DFT results

cubic Laves phase Al2Sc, +0.75% uniaxial strain along [111] by PBE => volume 18.3 A^3/atom
CuO5Zn4 in R3m by MACE-MPA-0 (machine-learned potential) => volume 12.3 A^3/atom
Mo5W2 in C2/m, -0.5% uniaxial strain along [001] by EAM (force field) => volume 15.7 A^3/atom
GeN4Si2 in P21/m by PET-OMat-S+D3(BJ) (machine-learned potential) => volume 11.1 A^3/atom
BiGeSbTe4 in R3m, -1.2% uniaxial strain along [1-100] by LDA => volume 30.4 A^3/atom
PZT 50/50 in Fm-3m by r2SCAN => volume 13.3 A^3/atom
Au2InNiSn in P3m1 by PBE => volume 20.6 A^3/atom
HfTiNbN3 in Imm2 by PET-MAD-S 1.6 (machine-learned potential) => volume 10.7 A^3/atom
ordered Sc0.6In0.4N in R-3m, +0.8% biaxial strain in the (0001) plane by CHGNet 0.3.0 (machine-learned potential) => volume 12.2 A^3/atom
Hf2KO6Sc in P4/mmm by r2SCAN => volume 13.2 A^3/atom
Au3CuSn4 in P2/m, -1% uniaxial strain along [001] by LDA => volume 20.9 A^3/atom
monoclinic WO3 in P21/c, +1.5% biaxial strain in the (001) plane by PET-OMat-S (machine-learned potential) (remark: doubtful) => volume 14.7 A^3/atom; vs experimental value: unstrained WO3 (P21/c): volume 13.22 Å³/atom (diffraction)
O6Si2Ti in C2 by PBE => volume 14.5 A^3/atom
ordered Mg0.5Zn0.5O in P3m1, P3m1 order with 17% unlike pairs by PBEsol => volume 11.9 A^3/atom
Hg3Se2Te3Zn2 in R3m, -2.4% uniaxial strain along [11-20] by PBE => volume 31.1 A^3/atom
Ag2CuSn in Pmm2, -2% biaxial strain in the (001) plane by PBE => volume 17.7 A^3/atom
ordered Ta0.5Nb0.5W in F-43m by rev-vdW-DF2 => volume 16.7 A^3/atom
layered hexagonal scandium nitride by revPBE => volume 13.8 A^3/atom; vs experimental value: ScN (Fm-3m): volume 10.94 Å³/atom (diffraction)
InN6Sc4Y in Cm by r2SCAN => volume 12.2 A^3/atom
HfNbO4 in Pc by PBE => volume 11.3 A^3/atom
C5Cr6 in C2/m by WC => volume 9.0 A^3/atom
CrGe4Mn3 in R3 by PET-OMat-S (machine-learned potential) => volume 13.9 A^3/atom
Sb2SeTeZr2 in P21/m, at 3 GPa by PBEsol => volume 22.5 A^3/atom
Br6CdCs2Pb in Pmm2 by LDA => volume 34.9 A^3/atom
Cd4SSe2Te in Pmm2, +1% uniaxial strain along [010] by optB88-vdW => volume 30.3 A^3/atom
ScCu2 in I4/mmm, -0.8% biaxial strain in the (001) plane by PBE+rVV10L => volume 15.0 A^3/atom
Ni4Ti2V2Ge7 in I4/mmm by PBE => volume 14.0 A^3/atom
NbS4W in Cm by PBE+D3(BJ) => volume 17.8 A^3/atom
ordered Mg0.5Zn0.5 in P-6m2, +0.75% biaxial strain in the (0001) plane by PET-MAD-S 1.6 (machine-learned potential) => volume 18.2 A^3/atom
ordered Hf0.25Zr0.75O2 in Pmm2, +2.4% uniaxial strain along [001] by PBEsol => volume 11.2 A^3/atom
C8MoSi7 in R3m, +1% uniaxial strain along [0001] by MACE-MPA-0 (machine-learned potential) => volume 10.9 A^3/atom
R8 silicon in R-3, at 7.5 GPa by PBE => volume 16.9 A^3/atom; vs experimental value: Si (Fd-3m) at ambient pressure: volume 20.02 Å³/atom (298 K, diffraction)